First-principles data

- cobaltous chloride (CoCl2) (space group P-3m1, #164): hybrid DFT (HSE06) calculated energy band gap 4.00 eV [lab value: CoCl2 (R-3m): optical gap = 3.35 eV (single crystal, charge-transfer absorption edge)]
- indium orthovanadate (InVO4) (space group I41/a, #88), on the lattice of YVO4: DFT (PBE) calculated energy band gap 1.59 eV
- AsBa2Cl2Cs (space group P-6m2, #187): HSE06@PBE calculated energy band gap 1.67 eV
- SiGe (space group P3m1), at 2 GPa: GFN1-xTB (tight binding) calculated energy band gap 0.19 eV [lab value: Si0.5Ge0.5 (alloy, amorphous): optical gap = 1.43 eV (film, hydrogenated a-Si,Ge:H, about 50 at.% Ge, magnetron sputtered, Tauc plot)]
- disilicon hexabromide (SiBr3) (space group C2/m, #12), +1.12% shear strain between [100] and [010]: hybrid DFT (HSE06) calculated energy band gap 5.11 eV
- tin platinum sulfide (SnPtS4) (space group C2/m, #12), +3% biaxial strain in the (001) plane: DFT (LDA) calculated energy band gap 0.47 eV
- zirconium hafnium oxide (Zr4HfO10) (space group R-3m, #166), +2% biaxial strain in the (0001) plane: HSEsol calculated energy band gap 4.96 eV
- rock-salt caesium fluoride (space group Fm-3m, #225): HSE06@PBE calculated energy band gap 7.24 eV [lab value: band gap = 9.8 eV (single crystal, direct)]
- manganese nickel chloride (MnNiCl4), 2D sheet: hybrid DFT (HSE06) calculated energy band gap 3.55 eV
- CuPt-ordered Ga2AsSb (space group R3m), -2.25% biaxial strain in the (0001) plane: DFT (PBEsol) calculated energy band gap 0.00 eV [lab value: unstrained GaAs0.5Sb0.5 (alloy, F-43m): band gap = 0.81 eV]
- AlAsGaSb (space group P3m1, #156), -1.5% biaxial strain in the (0001) plane: PBE0 (remark: doubtful: the run may have ended in a false, metastable or unconverged electronic or spin state) calculated energy band gap 0.48 eV
- tin lanthanum tantalum oxide (Sn2LaTaO6) (space group C2/m, #12): HSE06@PBE calculated energy band gap 2.42 eV
- PbZrO3 (space group P4mm): HSE06@PBE calculated energy band gap 3.15 eV
- InLiO (space group P4/mmm), at 2.5 GPa: DFT (PBE) calculated energy band gap 0.00 eV
- barium aluminum niobate (Ba2AlNbO6) (space group P4/mmm, #123), at 7.5 GPa: DFT (r2SCAN) calculated energy band gap 0.67 eV
- Si2GeO6 (space group C222), -2% biaxial strain in the (100) plane: HSE06@PBE calculated energy band gap 6.65 eV